DFT results

wurtzite ZnSe [P63mc]
functional: DD-r²SCANH
calculated minimum direct band gap: 2.759 eV
expt.: band gap = 2.8 eV (wurtzite, 0 K, direct)

Na2InSbI6 [R3, #146]
functional: r2SCAN
calculated minimum direct band gap: 1.425 eV

LiIrSe2 [R-3m, #166], (11-20) plane strained biaxially by -1.5%
functional: PBEsol
calculated minimum direct band gap: 0.734 eV

PbLaKSeTe2 [Cmcm], on the lattice of PbLaAgSeTe2
functional: DSH+SOC
calculated minimum direct band gap: 1.242 eV

gamma-TaNO, (001)-plane biaxial strain: -2.4%, cell clamped out of plane
functional: HSE06
calculated minimum direct band gap: 3.738 eV
expt.: unstrained TaNO (C2/m): smallest direct gap = 2.59 eV (powder, optical)

reidite (ZrSiO4), at 15 GPa
functional: DD-RSH-CAM
calculated minimum direct band gap: 7.890 eV

MgHg3S2Te2 [Amm2, #38], constrained to the CdHg3S2Te2 lattice
functional: r²SCANh
calculated minimum direct band gap: 0.556 eV

α-PbO2, uniaxial [100] strain of -0.5%
functional: HSE12+SOC
calculated minimum direct band gap: 0.837 eV
E_strained − E_unstrained: 0.115 meV per atom
uniaxial normal stress (compression negative): -0.556 GPa

NaAuF6 [R-3, #148]
functional: vdW-DF-C09
calculated minimum direct band gap: 1.786 eV

RbKNaP [P63mc, #186]
functional: HSE06
calculated minimum direct band gap: 0.873 eV

SnGe3SeTe3 [Pm, #6], (001) plane strained biaxially by -0.5%
functional: HSE06
calculated minimum direct band gap: 0.854 eV

Al5P3Sb2 [R3m, #160]
functional: HSE06
calculated minimum direct band gap: 1.193 eV
direction-averaged hole mass m_h (harmonic mean): 0.294 m_0

MgB2C2 [I4/mcm, #140]
functional: HSE06
calculated minimum direct band gap: 2.043 eV

Cu2MgSiS4 [I-42m, #121], constrained to the Cu2CdSiS4 lattice
functional: LDA
calculated minimum direct band gap: 1.627 eV
expt.: unstrained Cu2MgSiS4 (Pmn21): band gap = 3.2 eV (powder, UV/Vis/NIR diffuse reflectance)

CsZn2BO3Cl2 [R32], -1.5% biaxial strain in the (0001) plane
functional: WC
calculated minimum direct band gap: 4.247 eV

Al3BN3P [P3m1, #156]
functional: B3PW91
calculated minimum direct band gap: 2.945 eV

Ti2N2O [I4/mmm], on the lattice of Zr2N2O
functional: PBEsol
calculated minimum direct band gap: 1.011 eV

Na2AgAsTe4 [I-4]
functional: DSH
calculated minimum direct band gap: 1.135 eV

CdGeO3 ilmenite [R-3]
functional: HSE06
calculated minimum direct band gap: 3.540 eV

tetradymite Bi2Te2S, strained +1.12% in shear between [1-100] and [0001]
functional: M06-HF
calculated minimum direct band gap: 5.213 eV
expt.: unstrained Bi2Te2S (R-3m): band gap = 0.22 eV (polycrystal, from the Seebeck coefficient against temperature)

GaAlBAs3 [P3m1, #156], at 7.5 GPa
functional: HSE06
calculated minimum direct band gap: 1.309 eV

HfS3 [P21/m, #11]
functional: HSE06+D3
calculated minimum direct band gap: 1.985 eV
expt.: HfS3 (monoclinic ZrSe3-type, P21/m): smallest direct gap = 2.3 eV (nanostructure, UV-vis-NIR absorption)

dolomite-type BaB2TiO6
functional: PBEsol
calculated minimum direct band gap: 2.623 eV

Li2O [P42/mnm]
functional: PBEsol
calculated minimum direct band gap: 3.502 eV